First-principles data

W2TiSiC4 (space group P3m1) | GGA-PBEsol | E_form: 0.22 eV per atom
IrRhCo2 (space group I-4m2) | GGA-PBEsol | E_form: 0.04 eV per atom
TiSnSSe3 (space group Pm), sheet, 1 layer | rev-vdW-DF2 | E_form: -0.67 eV per atom
KSrBr3 (space group R-3) | GGA-PBEsol | E_form: -2.11 eV per atom
Mn₃Al₃Si₂Ge (space group Fmm2) | RPA@r2SCAN | E_form: -0.30 eV per atom
PdCd₃ (space group P6₃/mmc) | GGA-PBEsol | E_form: -0.23 eV per atom
Na₂ScSbSeS₃ (space group Pm) | GGA-PBEsol | E_form: -1.19 eV per atom
Mg₅Sn₂ (space group Ibam) | GGA-PBEsol | E_form: -0.16 eV per atom
FeCo5 (space group P-62m) | MACE-MPA-0 (machine-learned potential) | E_form: 0.01 eV per atom
Ga4AlP3As2 (space group R3m) | r2SCAN+SOC (remark: doubtful: it includes the strain energy of another functional's geometry) | E_form: -0.53 eV per atom
Pd3In (space group P63/mmc) | MS-PBEl (remark: doubtful: it includes the strain energy of another functional's geometry) | E_form: -0.44 eV per atom [observed: Pd3In (I4/mmm): formation enthalpy -212.6 kJ/mol, or -0.5509 eV/atom (powder, 320 K, liquid-tin solution calorimetry)]
HfTi3Au4 (space group Fmm2) | HSE | E_form: -0.48 eV per atom